{"formula": "Sc2MnFeSi2", "sg": "P-4m2", "xc": "SevenNet-l3i5 (machine-learned potential)", "isotropic shear modulus μ (Hill approximation) [GPa]": 22.24, "E_VRH [GPa]": 62.69, "elastic modulus C11 [GPa]": 117.4, "elastic modulus C12 [GPa]": 106.4, "elastic modulus C13 [GPa]": 114.8, "elastic modulus C33 [GPa]": 160.6}
{"formula": "hexagonal MoWS₂Se₂", "sg": "P6̄m2", "xc": "PET-OMAD-S+D3(BJ) (machine-learned potential)", "isotropic shear modulus μ (Hill approximation) [GPa]": 51.27, "E_VRH [GPa]": 126.4, "elastic modulus C11 [GPa]": 228.4, "elastic modulus C12 [GPa]": 57.98, "elastic modulus C13 [GPa]": 25.05, "elastic modulus C33 [GPa]": 102.1}
{"formula": "tetragonal Zn₄InAs₃", "sg": "P4/mmm", "xc": "PET-OMAD-S (machine-learned potential)", "isotropic shear modulus μ (Hill approximation) [GPa]": 14.30, "E_VRH [GPa]": 39.00, "elastic modulus C11 [GPa]": 100.1, "elastic modulus C12 [GPa]": 20.33, "elastic modulus C13 [GPa]": 29.57, "elastic modulus C33 [GPa]": 73.01}
{"formula": "Ga3P2As", "sg": "P3m1", "case": "on the lattice of In3P2As", "xc": "GFN1-xTB (tight binding)", "isotropic shear modulus μ (Hill approximation) [GPa]": 26.13, "E_VRH [GPa]": 59.79, "elastic modulus C11 [GPa]": 64.39, "elastic modulus C12 [GPa]": 11.31, "elastic modulus C13 [GPa]": 8.46, "elastic modulus C33 [GPa]": 66.78}
{"formula": "chalcopyrite SnCdAs₂", "xc": "PET-OMat-S (machine-learned potential)", "isotropic shear modulus μ (Hill approximation) [GPa]": 19.10, "E_VRH [GPa]": 49.82, "elastic modulus C11 [GPa]": 57.18, "elastic modulus C12 [GPa]": 33.75, "elastic modulus C13 [GPa]": 35.17, "elastic modulus C33 [GPa]": 58.39, "observed": "Young's modulus 75 GPa"}
{"formula": "tetragonal RuCo", "sg": "P4/mmm", "xc": "PET-OMat-S (machine-learned potential)", "isotropic shear modulus μ (Hill approximation) [GPa]": 135.4, "E_VRH [GPa]": 339.3, "elastic modulus C11 [GPa]": 410.7, "elastic modulus C12 [GPa]": 85.28, "elastic modulus C13 [GPa]": 181.1, "elastic modulus C33 [GPa]": 348.4}
{"formula": "alpha-Al", "xc": "SevenNet-0 (machine-learned potential)", "isotropic shear modulus μ (Hill approximation) [GPa]": 22.22, "E_VRH [GPa]": 61.06, "elastic modulus C11 [GPa]": 107.2, "elastic modulus C12 [GPa]": 67.45, "elastic modulus C44 [GPa]": 23.96, "Hill-averaged Poisson ratio": 0.374, "observed": "shear modulus 26.2 GPa (high purity, annealed), Young's modulus 70.6 GPa, C11 108.2 GPa (single crystal, 293 K, isothermal), C12 60.41 GPa (single crystal, 300 K), C44 28.5 GPa (fcc), Poisson's ratio 0.34"}
{"formula": "tetragonal Cd₄SSeTe₂", "sg": "P4̄2m", "xc": "Stillinger-Weber (force field)", "isotropic shear modulus μ (Hill approximation) [GPa]": 25.43, "E_VRH [GPa]": 64.90, "elastic modulus C11 [GPa]": 74.79, "elastic modulus C12 [GPa]": 32.49, "elastic modulus C13 [GPa]": 35.69, "elastic modulus C33 [GPa]": 77.49}
{"formula": "Co2PF", "sg": "R-3m", "xc": "PET-OMAD-S (machine-learned potential)", "isotropic shear modulus μ (Hill approximation) [GPa]": 35.78, "E_VRH [GPa]": 100.8, "elastic modulus C11 [GPa]": 257.9, "elastic modulus C12 [GPa]": 124.2, "elastic modulus C13 [GPa]": 126.2, "elastic modulus C33 [GPa]": 430.8}
{"formula": "InGa2P3", "sg": "Imm2", "xc": "PET-OMat-S (machine-learned potential)", "isotropic shear modulus μ (Hill approximation) [GPa]": 40.46, "E_VRH [GPa]": 101.6, "Hill-averaged Poisson ratio": 0.256, "empirical-model Hv [GPa]": 6.110, "longitudinal wave velocity of the polycrystalline aggregate [km/s]": 5.386, "speed of sound (shear waves, polycrystal) [km/s]": 3.085}
{"formula": "tetragonal Ta₂HfC₃", "sg": "I4/mmm", "xc": "MACE-MPA-0 (machine-learned potential)", "isotropic shear modulus μ (Hill approximation) [GPa]": 231.0, "E_VRH [GPa]": 566.0, "elastic modulus C11 [GPa]": 645.6, "elastic modulus C12 [GPa]": 230.8, "elastic modulus C13 [GPa]": 155.7, "elastic modulus C33 [GPa]": 713.9}
{"formula": "rhombohedral Sn₂GaCuO₆", "sg": "R3", "xc": "MACE-MPA-0 (machine-learned potential)", "isotropic shear modulus μ (Hill approximation) [GPa]": 50.74, "E_VRH [GPa]": 136.8, "elastic modulus C11 [GPa]": 266.3, "elastic modulus C12 [GPa]": 143.0, "elastic modulus C13 [GPa]": 91.70, "elastic modulus C33 [GPa]": 197.7}
{"formula": "C", "sg": "R-3", "xc": "r2SCAN", "isotropic shear modulus μ (Hill approximation) [GPa]": 498.2, "E_VRH [GPa]": 1037, "relative energy vs. the P63/mmc polymorph [meV/atom]": 850.7, "Hill-averaged Poisson ratio": 0.041, "empirical-model Hv [GPa]": 75.23, "observed": "C (diamond, Fd-3m): shear modulus 534.3 GPa (Brillouin scattering), Young's modulus 1000 GPa (type IIa), Poisson's ratio 0.07 (indenter), microindentation hardness 10060 kgf/mm²"}
{"formula": "wurtzite HgTe", "xc": "PBEsol", "isotropic shear modulus μ (Hill approximation) [GPa]": 13.78, "E_VRH [GPa]": 37.25, "elastic modulus C11 [GPa]": 61.38, "elastic modulus C12 [GPa]": 35.55, "elastic modulus C13 [GPa]": 27.33, "elastic modulus C33 [GPa]": 72.84, "observed": "HgTe (F-43m): shear modulus 14.6 GPa (290 K, Hill average from single-crystal stiffnesses), Young's modulus 39.4 GPa (290 K, Hill average from single-crystal stiffnesses)"}
{"formula": "Sr2HfTaO6", "sg": "P4/mmm", "xc": "SevenNet-0 (machine-learned potential)", "isotropic shear modulus μ (Hill approximation) [GPa]": 71.39, "E_VRH [GPa]": 186.8, "elastic modulus C11 [GPa]": 314.5, "elastic modulus C12 [GPa]": 83.94, "elastic modulus C13 [GPa]": 89.13, "elastic modulus C33 [GPa]": 308.7}
{"formula": "Li4MoFe3P4", "sg": "Amm2", "xc": "SevenNet-l3i5 (machine-learned potential)", "isotropic shear modulus μ (Hill approximation) [GPa]": 33.23, "E_VRH [GPa]": 86.60}